Simulation summary

When SrCaPt3Zn (space group R3m, rhombohedral) (+1.5% uniaxial strain along [1-100], other dimensions held) is calculated with r2SCAN meta-GGA, the mean nearest-neighbor separation is 2.793 angstrom, the shortest Sr–neighbor distance in the first coordination shell is 3.104 angstrom and the maximum distance from Sr to its first-shell neighbors is 3.445 angstrom.
When ordered LuIn0.5Ga0.5N2 (space group Amm2, orthorhombic) is calculated with HSE06 hybrid DFT, the density ρ is 8.125 g cm⁻³, the mean nearest-neighbor separation is 2.080 angstrom, the lattice parameter a is 3.512 angstrom, the unit-cell parameter b is 7.038 angstrom, the unit cell dimension c is 9.765 angstrom and the mean distance between the lutetium site and the 4 closest atoms is 2.187 angstrom.
We ran GGA-PBEsol on NaGaSiO4 (space group I-4, tetragonal) (remark: doubtful) and found that its harmonic mean of the directional hole effective masses is 2.979 m_e.
When In2Al4P3Sb3 (space group P3m1) (-1% biaxial strain in the (11-20) plane) is calculated with B1WC, the computed E_gap is 0.37 eV.
When Al2S3 (space group C2/m) is calculated with GGA-PBEsol (remark: without LO-TO splitting), the top zone-centre optical mode is 474 cm⁻¹.
We ran SCAN+rVV10 on Sc3Hf2ZrNi6 (space group C2/m, monoclinic) (remark: doubtful: it includes the strain energy of another functional's geometry) and found that its formation energy from the elements is -0.48 eV/atom.
When VRh (space group Cmmm, orthorhombic) (+0.8% uniaxial strain along [001]) is calculated with SevenNet-l3i5 (machine-learned potential), the mean atomic volume is 13.8 Å³/atom. As measured, unstrained VRh (P4/mmm) has a volume of 13.58 Å³/atom (diffraction).
We ran MACE-MPA-0 (machine-learned potential) on Cu2NiCo (space group P4/mmm, tetragonal) and found that its mean atomic volume is 11.5 Å³/atom.